Compound & Space group & Case & Functional & Remark & Result & observed \\
\hline
ordered Ge0.25Si0.75 & Pmn21, orthorhombic & (001)-plane biaxial strain: +1.5% & Tersoff (force field) & - & volume 21 Å³ per atom & - \\
beta-tin Si & - & - & PBE & - & volume 15 Å³ per atom & Si (Fd-3m): volume 20.02 Å³/atom (300 K, diffraction) \\
ScZnInO4 & R3m, rhombohedral & - & PBEsol & - & formation energy -2.2 eV per atom & - \\
GeSe & - & 2D slab, biaxial in-plane strain ε = +0.5% & PBE & - & calculated smallest direct gap 2.467 eV & - \\
MgZnF4 & I41/amd & at 2.5 GPa & PET-OMat-S (machine-learned potential) & - & volume 10 Å³ per atom & - \\
Mg4PbSi & R3m, rhombohedral & - & r²SCAN+rVV10 & doubtful: it includes the strain energy of another functional's geometry & formation energy 0.1 eV per atom & - \\
ordered Zr0.5Ti0.5N & P4/mmm, tetragonal & - & PBE & - & density of states within about 0.2 eV of the Fermi level 0.424 states/eV per atom; mean Fermi velocity 7.204 10⁵ m/s; energy relative to the P-6m2 structure -64.16 meV/atom & - \\
ordered W0.5Mo0.5Se3 & Pmma, orthorhombic & P = 1 GPa & PBE+D3(BJ) & - & lattice constant a 9.186 Å; lattice constant b 9.144 Å; lattice constant c 5.898 Å; density 5.052 g/cm³; mean distance to the nearest neighbour 2.338 Å; shortest distance from Mo to its first shell of neighbours 2.240 Å & - \\
CaZrAs2Si2 & Imm2, orthorhombic & - & PET-OMat-S (machine-learned potential) & - & volume 21 Å³ per atom & - \\
Rh2CoSi4 & Pnma, orthorhombic & - & PBE & - & largest spin moment on one atom 0.000 μB & - \\
ordered Ge0.625Si0.375 & P3m1, trigonal & P = 2 GPa & HSE06 & - & calculated band gap 0.8 eV & - \\
monoclinic Na3YCl6 & P21/c & - & PBE & doubtful: it includes the strain energy of another functional's geometry & formation energy -2.0 eV per atom & - \\
3R-GaSe & - & (0001)-plane biaxial strain: +1.5% & GW (G0W0@PBE) & - & calculated smallest direct gap 1.288 eV & unstrained GaSe (R3m): band gap 2.0 eV \\
M-type YTaO4 & - & - & PBE & doubtful: it includes the strain energy of another functional's geometry & energy relative to the P2/c structure 5.25 meV/atom & - \\
MnFe2Ni3 & C2/m, monoclinic & -1% strain applied along the [100] axis & MACE-MPA-0 (machine-learned potential) & - & energy relative to the unstrained cell 0.720 meV/atom; uniaxial stress, positive in tension -1.986 GPa & - \\
CdMnSeTe & R3m, rhombohedral & alternating spin-up and spin-down (10-10) planes & PBEsol & - & density 5.443 g/cm³; mean distance to the nearest neighbour 2.596 Å & - \\
CdAs2 & I4122, tetragonal & (001)-plane biaxial strain: -1% & r2SCAN & - & calculated smallest direct gap 1.129 eV & - \\
LiOsGe2O6 & Fm-3m, cubic & - & PBE & - & volume 11 Å³ per atom & - \\
Pt2NiCu9 & P4/mmm, tetragonal & (110)-plane biaxial strain: -1% & PW91 & doubtful & density of states within about 0.4 eV of the Fermi level 0.457 states/eV per atom & - \\
In2GaSb3 & Cm & - & PBEsol & - & mean distance from the Sb site to its 4 nearest neighbours 2.767 Å & - \\
CaHf2O5 & Cmcm & -1.5% biaxial strain in the (001) plane & MACE-MPA-0 (machine-learned potential) & - & energy relative to the unstrained cell 5.772 meV/atom; mean in-plane stress, positive in tension -4.139 GPa & - \\
hcp Ni & - & - & LDA & - & density of states within about 0.2 eV of the Fermi level 1.975 states/eV per atom; mean Fermi velocity 2.007 10⁵ m/s; spin polarisation near the Fermi level -83.14 %; largest spin moment on one atom 0.677 μB & Ni (Fm-3m): ordered moment 0.6 μB (for Ni, reduced to saturation at 0 K) \\
Cs2Ag2SiGeO6 & C2, monoclinic & - & PBEsol & - & density 5.305 g/cm³; mean distance to the nearest neighbour 1.958 Å; lattice constant a 6.218 Å; lattice constant b 13.18 Å; lattice constant c 5.247 Å; β of the conventional cell 99.04 ° & - \\
IrPt7Si8 & Pm, monoclinic & (100)-plane biaxial strain: -3% & r2SCAN & - & longest distance from Pt to its first shell of neighbours 2.950 Å; strain normal to the (100) plane 2.957 % & - \\
TiTaRu2 & P4/mmm, tetragonal & (110)-plane biaxial strain: -1% & PBEsol & - & lattice constant a 3.066 Å; lattice constant c 6.237 Å; density 12.21 g/cm³; mean distance to the nearest neighbour 2.634 Å; shortest distance from Ti to its first shell of neighbours 2.616 Å; longest distance from Ti to its first shell of neighbours 2.653 Å & - \\
InBi & P63mc & - & PBE & - & density 6.712 g/cm³; mean distance to the nearest neighbour 2.960 Å; lattice constant a 4.831 Å; lattice constant c 7.926 Å; mean distance from the Bi site to its 4 nearest neighbours 2.963 Å & - \\
Pb3SnTi2O9 & Pmm2, orthorhombic & (010)-plane biaxial strain: +3.6% & PBE & - & lattice constant a 4.005 Å; lattice constant b 11.30 Å; lattice constant c 5.068 Å; density 7.097 g/cm³; mean distance to the nearest neighbour 2.028 Å; shortest distance from Pb to its first shell of neighbours 2.445 Å & - \\
GdMnP & P-62m, hexagonal & - & PBE+U & - & net magnetic moment 1.4 μB per atom & - \\
CsMnCl3 & R-3m, rhombohedral & -3% strain applied along the [1-100] axis & PET-OMat-S (machine-learned potential) & not the ground state & volume 29 Å³ per atom & unstrained CsMnCl3 (R-3m): volume 27.94 Å³/atom (diffraction) \\
Co & Fm-3m & - & PBEsol & - & net magnetic moment 1.6 μB per atom & saturation moment per atom 1.7 μB (fcc, approximate value) \\
TiMnS4 & P21/c, monoclinic & - & WC & doubtful: it includes the strain energy of another functional's geometry & formation energy -0.8 eV per atom & - \\
fluorite-type CoSi2 & Fm-3m, cubic & (111)-plane biaxial strain: -0.75% & PET-OMAD-S (machine-learned potential) & - & energy relative to the unstrained cell 1.645 meV/atom; mean in-plane stress, positive in tension -2.745 GPa & - \\